Calculated properties

Compound & Symmetry & Case & Functional & Remark & Theoretical band-gap energy [eV] & lab value \\
\hline
rhombohedral Zn2SnSiO6 & #146 & +1.12% shear strain between [0001] and [1-100] & optB88-vdW & - & 1.7 & - \\
tetragonal hafnium germanate (HfGeO4) & #115 & on the lattice of HfZrO4 & GW (G0W0 from PBE) & - & 0.5 & - \\
monoclinic WMo2S6 & #8 & -1.5% uniaxial strain along [010] & GFN1-xTB (tight binding) & doubtful: it relaxed to a cell whose proportions differ from the given one's by over 8% & 1.4 & - \\
α-quartz GeO2 & P3221 & - & HSEsol & - & 5.3 & band gap = 6.6 eV (hexagonal, quartz type) \\
monoclinic Ga5P2As2Sb & #8 & -1.5% biaxial strain in the (001) plane & HSE06@PBE & - & 1.3 & - \\
trigonal Na2PdC2 & #164 & - & DFT-PBEsol & - & 0.7 & smallest direct gap = 2.09 eV (powder, diffuse reflectance) \\
cesium hexaiodostannate double perovskite & - & +1% uniaxial strain along [001] & DFT (LDA) & - & 0.0 & - \\
monoclinic SnSiO4 & #14 & - & DFT (LDA) & - & 1.8 & - \\
trigonal HgZnSe2 & #156 & +2.4% uniaxial strain along [1-100] & optB88-vdW & - & 0.0 & - \\
orthorhombic TaW2N3 & #38 & +1.5% biaxial strain in the (100) plane & DFT-PBEsol & - & 0.0 & - \\
CdZnO2 & Pmc21 & +3% uniaxial strain along [001] & RPBE & doubtful: the gap is so narrow that the bands may be crossed or inverted & 0.1 & - \\
cubic Y2CdSe4 & #227 & at 2 GPa & WC & - & 0.5 & - \\